First-principles data

Compound, Space group, Case, measured, Method, Remark, Result
Br2Pb, -, two-dimensional crystal, -, rev-vdW-DF2, -, formation energy per atom -1.08 eV per atom
SeTeZr, -, "two-dimensional crystal, two layers, turned 180°, Te over a hollow", -, r²SCAN, doubtful: the smearing may have much effect on the result, ionisation energy 5.64 eV
Zn4TeSeS2, Pm, 2 + 2 superlattice, -, GLLB-SC, -, electron band mass 0.16 m_e
Cl2Co, -, "two-dimensional crystal, two layers, parallel, Cl over Co", -, PBEsol, -, electron affinity χ 5.70 eV
SeTi, Pnma, -, -, PBE, "doubtful: the average over energy may be far from the value at the Fermi level itself, and can even change the other way", density of states N(E) averaged over approximately EF ± 0.4 eV 0.616 states/eV per atom
Al3As2P, I-4m2, -, -, MACE-MPA-0 (machine-learned potential), -, formation energy per atom -0.53 eV per atom
Ru4CuNi, P-3m1, 2 + 2 superlattice, -, revPBE, -, density of states N(E) averaged over approximately EF ± 0.4 eV 1.180 states/eV per atom
VS2, -, "sheet, two layers, parallel, S over V", -, LDA, doubtful, work function Φ 6.30 eV
dhcp Au, -, -, "Au (Fm-3m): volume 16.88 Å³/atom (293 K, diffraction)", EAM (force field), -, cell volume per atom 17.0 A^3/atom
Bi2LiNaTe4, Pmma, 2 + 2 superlattice, -, PBEsol, "doubtful: the k-points may have missed a band edge, or a crossing of bands", theoretical energy gap 0.43 eV
SSeSn, -, "two-dimensional crystal, two layers, turned 180°, Se over S", -, PBE+D3(BJ), -, lattice parameter a 3.735 Å; mean NN distance 2.636 Å; out-of-plane distance between the outermost atoms 9.847 Å; centre-to-centre interlayer spacing 6.764 Å
CoNiPd, P3m1, -, -, PBE, -, density ρ 9.843 g/cc; mean NN distance 2.508 Å; lattice parameter a 2.633 Å; unit-cell parameter c 6.297 Å; average bond length from Pd to its 12 closest atoms 2.649 Å
Ag2Na2SeTe, P4mm, 1 + 1 superlattice, -, SevenNet-0 (machine-learned potential), -, formation energy per atom -0.59 eV per atom
InSe, -, "two-dimensional crystal, two layers, turned 180°, Se over a hollow", -, r2SCAN+rVV10, -, ionisation energy 5.91 eV
GeS4Zn2, I-42m, -, -, PET-MAD-S 1.6+D3(BJ) (machine-learned potential), -, formation energy per atom -0.81 eV per atom
Hf2TaNbC2N2, R3m, 1 + 1 superlattice, -, PET-OMat-S (machine-learned potential), -, elastic tensor component C44 162.1 GPa; polycrystalline Poisson's ratio ν (Hill average) 0.262; longitudinal sound velocity vl (polycrystalline) 6.153 km s⁻¹; polycrystalline transverse sound velocity 3.494 km s⁻¹; θD from the mean sound velocity 510.8 K
BiSb, P2_1/m, 4 + 4 superlattice, -, PBE, -, average bond length from Bi to its 3 closest atoms 3.074 Å; average bond length from Sb to its 3 closest atoms 2.982 Å
Ge2MoSi2W, Cmmm, 1 + 1 superlattice, -, PBEsol+SOC, -, density of states N(E) averaged over approximately EF ± 0.4 eV 0.197 states/eV per atom
SiS2-type BeCl2, -, -, volume 22.58 Å³/atom (diffraction), SevenNet-0+D3(BJ) (machine-learned potential), -, cell volume per atom 22.0 A^3/atom
ordered In0.5Al0.5As, R3m, -, -, PBE, -, density ρ 4.596 g/cc; mean NN distance 2.526 Å; lattice parameter a 4.207 Å; unit-cell parameter c 20.63 Å; average bond length from In to its 4 closest atoms 2.633 Å
NbSc2Si4V, Pm, 2 + 2 superlattice, -, PBE, -, cell volume per atom 16.1 A^3/atom
NiAuZn2, P4/mmm, -, -, PBE, -, lattice parameter a 3.862 Å; unit-cell parameter c 3.790 Å; density ρ 11.35 g/cc; mean NN distance 2.705 Å; average bond length from Zn to its 12 closest atoms 2.714 Å
As2CdLaLi, Pmmm, -, -, PBEsol, -, density of states N(E) averaged over approximately EF ± 0.4 eV 0.336 states/eV per atom
CoO2, -, two-dimensional crystal, -, r2SCAN+rVV10, -, density of states N(E) averaged over approximately EF ± 0.2 eV 0.656 states/eV per atom; spin polarization ratio near the Fermi energy -99.97 %; largest single-site spin moment (m_max) 0.732 μB